Computed values

[PBE] rhombohedral AlBi₃O₆ (space group R3), -3% equibiaxial strain in (0001): cell length a = 5.651 Å, lattice parameter c = 15.62 Å, mass density = 8.650 g/cm3, ⟨dNN⟩ = 2.061 Å, minimum distance from O to its nearest neighbors = 1.921 Å, longest O bond length in the first coordination shell = 1.998 Å
[LDA] tetragonal PtBe₁₂ (space group I4/mmm), [001] axis strained uniaxially by +2.25%: V/N = 8.0 A^3/atom
[SCAN] rock-salt scandium mononitride (space group Fm-3m): V/N = 11.3 A^3/atom [lab value: volume = 10.94 Å³/atom (diffraction)]
[r²SCAN+rVV10] MoTaTe₄, two-dimensional crystal: density of states N(E) averaged over approximately EF ± 0.2 eV = 0.642 states/eV per atom
[PBE] orthorhombic CrNb (space group Cmmm): density of states N(E) averaged over approximately EF ± 0.2 eV = 0.769 states/eV per atom, mean Fermi velocity ⟨vF⟩ = 5.734 10⁵ m/s
[revTPSS] hexagonal cadmium(II) sulfide (space group P6₃mc): effective mass of electrons = 0.13 m_e [lab value: CdS (wurtzite, zincblende): electron mass = 0.21 m_e (300 K)]
[PBEsol] trigonal TaSiCSn (space group P3m1): mass density = 8.582 g/cm3, ⟨dNN⟩ = 2.177 Å, cell length a = 3.142 Å, lattice parameter c = 23.06 Å, mean first-shell distance at the Ta site = 2.776 Å
[SevenNet-l3i5 (machine-learned potential)] rhombohedral ordered CdS₀.₈Se₀.₂ (space group R3m), -1.6% equibiaxial strain in (10-10): elastic strain energy = 2.970 meV per atom, average in-plane normal stress (+ tensile, − compressive) = -1.098 GPa